Simulation summary

BLYP predicts that geversite (PtSb2) has a volume of 25 Å^3/atom. Experimentally, PtSb2 (Pa-3) has a volume of 22.28 Å³/atom (diffraction).
DFT (PBEsol) predicts that CsCl-type TlCl has an a-axis lattice constant of 3.769 Å. In the lab, it shows a = 3.834 Å (CsCl type, 298 K).
rev-vdW-DF2 predicts that HgIn2Te4 (I-42m, no. 121) has a bulk modulus K of 28 GPa. As measured, it has a bulk modulus of 29.9 GPa (defect stannite, single crystal, 77 K, ultrasonic).
revPBE gives double perovskite Ba2YTaO6 (Fm-3m, no. 225) a formation energy of -3.0 eV/atom.
revPBE+D3 predicts that GdPt (Pnma, no. 62) has an a-axis lattice constant of 6.918 Å, a lattice constant b of 4.510 Å and a cell length c of 5.537 Å. In experiments on it, a = 7.088, b = 4.499, c = 5.591 Å (polycrystal, diffraction, on the paper's own axes).
r2SCAN+D4 gives L12 Cu3Au (Pm-3m, no. 221) a rigidity modulus μ of the isotropic aggregate of 54.4 GPa, an E (polycrystalline average) of 147 GPa, an isotropic Poisson's ratio of 0.354, an elastic modulus C11 of 210 GPa, an elastic modulus C12 of 148 GPa and an elastic modulus C13 of 148 GPa. Measurements on it find a C11 of 187 GPa (L1_2, single crystal, 298 K) and a C12 of 138.3 GPa (fcc, single crystal, ordered). Measurements on Cu3Au (fcc, Fm-3m) find a Young's modulus of 114.74 GPa (polycrystal).
r2SCAN+rVV10 gives BaSO4 (Pnma) a calculated band gap Eg of 7.0 eV.
G₀W₀@r2SCAN, plus r2SCAN's shift by spin-orbit coupling predicts that Na2ZnGe2S6 (Cc) (on the r2SCAN structure) has a calculated lowest direct bandgap of 4.18 eV. In the lab, it shows a band gap of 3.25 eV.